crystal	space group	system	method	remark	result	lab value
Zr$_{2}$NbCN$_{2}$	I4/mmm	(110) face, thickness t = 9.0 Å	HSE06 hybrid DFT	doubtful: it includes the strain energy of another functional's geometry	surface energy σ 1.6 J/m²	-
AgBS$_{2}$	P2$_{1}$	-	PET-OMat-S (machine-learned potential)	-	formation energy -0.2 eV/atom	-
Ba$_{4}$As$_{2}$O	I4mm	(100) face, thickness t = 5.1 Å	DFT (PBEsol)	-	IP 2.2 eV	-
ZrTiN$_{2}$	C2/m	(010) face, thickness t = 4.7 Å	DFT (PBEsol)	-	surface energy σ 3.0 J/m²	-
TiMoSe$_{2}$Te$_{2}$	P3m1	Bi$_{\mathrm{Se}}$ (next to 3 Ti), 1-in-8 replacement	PET-MAD-S 1.6 (machine-learned potential)	doubtful: it includes the strain energy of another functional's geometry	substitutional energy 2.4 eV	-
delafossite AgAlO$_{2}$	R-3m	Au$_{\mathrm{Ag}}$, 1-in-7 replacement	r2SCAN meta-GGA	-	substitutional energy 0.2 eV	-
Nb$_{2}$Co$_{2}$GaBi	I-42d	-	DD-RSH-CAM	-	theoretical maximum bandgap in the neighbourhood of the Fermi energy 0.858 eV; theoretical occupied-unoccupied gap 0.858 eV	-
SnGe$_{2}$Si$_{4}$	C2	Al$_{\mathrm{Si}}$ (site 2 of 8), 1-in-16 replacement	MACE-MPA-0 (machine-learned potential)	-	substitutional energy 0.2 eV	-
InAt$_{3}$	C2/m	freestanding sheet, thickness 1 layer	DFT-LDA	-	E$_{vac}$ − E$_{CBM}$ 4.6 eV	-
NbWSi$_{2}$C$_{4}$	P3m1	V$_{\mathrm{Si}}$ (q = 0) (site 1 of 2), 32-atom cell, chemical potentials of the pure elements	vdW-DF-C09	doubtful: it includes the strain energy of another functional's geometry	E$_{f}$ 6.1 eV	-
Sc$_{2}$PdCu	P4/mmm	(110) face, thickness t = 9.2 Å	r2SCAN meta-GGA	doubtful	DOS within ~0.2 eV of E$_{F}$ 0.717 states/eV per atom	-
Ti2NbAl5	I4/mmm	(100) surface, 9.8 Å film	BEEF-vdW	-	theoretical electronic band gap 0.0 eV	-
rhombohedral LaGaO3	R-3c	-	DFT (PBEsol)	-	mean atomic volume 12 Å^3/atom	volume = 11.91 Å³/atom (diffraction)
HfTiZr$_{2}$Se$_{2}$Te$_{6}$	P1	-	r2SCAN+D3(BJ)	-	average distance d$_{avg}$ from Ti to the 6 nearest atoms 2.765 Å	-
Mn$_{3}$FeNi$_{12}$	Cmmm	Fe$_{\mathrm{Mn}}$ (q = 0) (site 2 of 2), 32 atoms/cell	r2SCAN meta-GGA	-	mean radial shift ⟨Δr⟩ of the defect's first neighbours (negative if inward) -0.021 Å; maximum displacement of a host atom from its unrelaxed position 0.021 Å	-
Al5In3Se8	Cm	-	PBEsol+D3(BJ)	doubtful: it includes the strain energy of another functional's geometry	enthalpy of mixing ΔH$_{mix}$ from the P63/mmc end members InSe and AlSe -4.666 meV/atom	-